First-principles data

tetragonal Ba₃PtO₄ (I4/mmm), biaxial ε_∥ = +1%, (001) plane / PET-OMat-S+D3(BJ) (machine-learned potential) / atomic volume: 18.7 Å³/atom
tetragonal MgHgZn₂Te₄ (I4̄2m) / PBEsol / atomic volume: 30.8 Å³/atom
Hg3STeSe (Cc) / Stillinger-Weber (force field) / atomic volume: 28.8 Å³/atom
tetragonal CuInGa₄Te₈ (P4̄2m) / r²SCAN / atomic volume: 31.3 Å³/atom
monoclinic MgZnSn₂Se₃Te (Cm) / MACE-MPA-0 (machine-learned potential) / atomic volume: 28.7 Å³/atom
1T-stannic selenide (P3̄m1), under 1 GPa pressure / rVV10 / atomic volume: 26.3 Å³/atom; vs experimental value: SnSe2 (P-3m1) at ambient pressure: volume = 25.64 Å³/atom (diffraction)
orthorhombic Ca₂MgPd₂ (Immm), biaxial ε_∥ = +2.4%, (001) plane / mBEEF / atomic volume: 23.8 Å³/atom
Li6AgAuO2 (P-6m2) / SevenNet-0 (machine-learned potential) / atomic volume: 14.5 Å³/atom